First-principles data

crystal	space group	theory	formation energy [eV/atom]	expt.
monoclinic Cd₂Zn₄S₂TeSe₃	C2, monoclinic	r2SCAN	-0.6	-
monoclinic Pt-Ag-Cu compound Pt₃AgCu₈	C2/m, monoclinic	r2SCAN	-0.1	-
hexagonal CaBSi	P-6m2, hexagonal	PET-OMat-S (machine-learned potential)	-0.4	-
hexagonal La₃AuAl₃Si₂ (lanthanum gold aluminum silicide)	P-62m, hexagonal	MACE-MPA-0 (machine-learned potential)	-0.7	-
tetragonal KHBr₂	I4/mcm, tetragonal	WC	-1.3	-
orthorhombic SiSe₂	-	PET-OMat-S+D3(BJ) (machine-learned potential)	-0.4	formation enthalpy -180 kJ/mol, or -0.61 eV/atom (298 K, thermochemical tables)
monoclinic Sr₂Mg₂ZnAu₃Ga₄	Cm, monoclinic	MACE-MPA-0 (machine-learned potential)	-0.5	-
HfTiAu8Zn6	Cmmm	r2SCAN	-0.3	-
K3CrH6	Fm-3m	PBEsol	-0.2	-
tetragonal LaRhGeO	P4/nmm, tetragonal	PBEsol	-2.0	-
cubic Au₃VSe₄ (gold vanadium selenide)	P-43m, cubic	SCAN+rVV10	-0.3	-
monoclinic Ni-Cu-Ag-Al compound Ni₂Cu₃Ag₃Al₂	Pm, monoclinic	PBEsol	0.1	-